DFT results

DFT (r2SCAN) run on Ta5Sn2C4 (P-3m1) finished: incompressibility = 83 GPa
DFT (r2SCAN) run on BaScO3 (Pm-3m) finished: max. atomic moment = 0.34 μ_B, μ0M = 0.16 T, magnitude of the spin polarisation of the Fermi-level density of states = 100 %, energy change from FM to the most stable non-FM ordering = 24 meV per magnetic atom
DFT (r2SCAN) run on YFe3Co2 (P6/mmm) finished: volume = 14.5 Å^3/atom
r²SCAN+rVV10 run on HfNb3S2 (P4mm) finished: incompressibility = 104 GPa
DFT-LDA run on NbCo2 (Fd-3m) finished: shear modulus μ = 135 GPa, E-modulus = 348 GPa; vs experiment: Young's modulus = 290 GPa (nanoindentation)
DFT (r2SCAN) run on LaPt2Al (P63/mmc) finished: magnetization M = 0.00 μ_B/atom
hybrid DFT (HSE06) run on Cu2ZnTiO4 (P2/m) finished: calculated band gap = 2.14 eV
r²SCAN+rVV10 run on LaAgTe2 (P21/c) finished: density ρ = 7.00 g/cm^3, formation energy with respect to competing phases = 6 meV per atom, cohesive energy Ec = 4.33 eV atom⁻¹
r²SCAN+rVV10 run on Cu3Al (Pmmn) finished: density ρ = 7.58 g/cm^3, formation energy with respect to competing phases = -2 meV per atom, cohesive energy Ec = 4.23 eV atom⁻¹, DOS(EF) = 0.32 per eV per atom
DFT (r2SCAN) run on MnTiN2 (R-3m) finished: magnetization M = 0.00 μ_B/atom
DFT (r2SCAN) run on Bi14SnTcAs8S12 (P3m1) finished: magnetization M = 0.00 μ_B/atom
DFT (r2SCAN) run on Hf4Os7Ge6 (Im-3m) finished: incompressibility = 236 GPa
hybrid DFT (HSE06) run on NaCrTiO4 (P21/c) finished: calculated smallest direct band-gap energy Eg,dir = 3.58 eV
DFT (r2SCAN) run on In20Sn3N24 (P31m), (10-10)-oriented surface finished: E_surf = 1.49 J/m2
hybrid DFT (HSE06) run on Ca2IrAs (Amm2) finished: calculated band gap = 0.00 eV
DFT (r2SCAN) run on Ba3In2O6 (I4/mmm), (001)-oriented surface finished: E_surf = 0.67 J/m2